First-principles data

formula; symmetry; theory; remark; result; experiment
Ru3PdGa4; P4/mmm, No. 123; the RPA on formation and cohesion (on r2SCAN's orbitals); -; "RPA-calculated E_form -0.43 eV/atom; RPA cohesive energy 4.71 eV/atom"; -
cassiterite (tin(IV) oxide); -; the RPA on formation and cohesion (on r2SCAN's orbitals); from white Sn; RPA-calculated E_form -1.96 eV/atom; formation enthalpy -577.63 kJ/mol (tetragonal, 298 K)
pyrochlore lanthanum zirconium oxide; -; the RPA on formation and cohesion (on r2SCAN's orbitals); from hcp Zr; RPA-calculated E_form -3.74 eV/atom; formation enthalpy -4102 kJ/mol, or -3.865 eV/atom (powder, 298 K, high-temperature oxide melt drop solution calorimetry)
L12 MnZn3; -; the RPA on formation and cohesion (on r2SCAN's orbitals); from α-Mn; RPA-calculated E_form -0.06 eV/atom; -